Computed values

formula, symmetry, system, experimental value, functional, remark, magnetic moment [Bohr magnetons per atom]
MnTlGe2O6, "C2/c, monoclinic", -, -, PBE+U, -, 0.4
Ni3Co4Fe7, "P4/mmm, tetragonal", 4 GPa, -, r2SCAN+rVV10, -, 2.1
Al2CuCo, "P4/mmm, tetragonal", +3% axial strain in the [001] direction, -, DFT-LDA, -, 0.0
CuAu-I-type MnPt, -, applied [100]–[001] shear of +3%, -, RPBE, -, 0.0
FeCo2CSn, "P4/mmm, tetragonal", +0.75% biaxial strain parallel to (001), -, DFT (PBE), doubtful, 0.5
VTiBa2O6, "P4/mmm, tetragonal", +2% axial strain in the [001] direction, -, r2SCAN meta-GGA, -, 0.1
FeCd2AgO4, "P2/m, monoclinic", -, -, SCAN, -, 0.6
AuCoAs, P-62m, at 7.5 GPa, -, PW91, -, 0.3
Ni9PtFeMn, "P4mm, tetragonal", applied [001]–[110] shear of +4.5%, -, DFT (PBE), -, 1.0
L12 Ni3Fe, Pm-3m, at 2.5 GPa, Ni3Fe (Pm-3m) at ambient pressure: saturation moment per atom = 1.183 μB (magnetic induction), r2SCAN meta-GGA, -, 1.3
Fe2Ca2OS2F2, "I4/mmm, tetragonal", -, -, vdW-DF-C09, -, 0.7
Al4CrB10, "P6/mmm, hexagonal", -, -, DFT (PBE), -, 0.1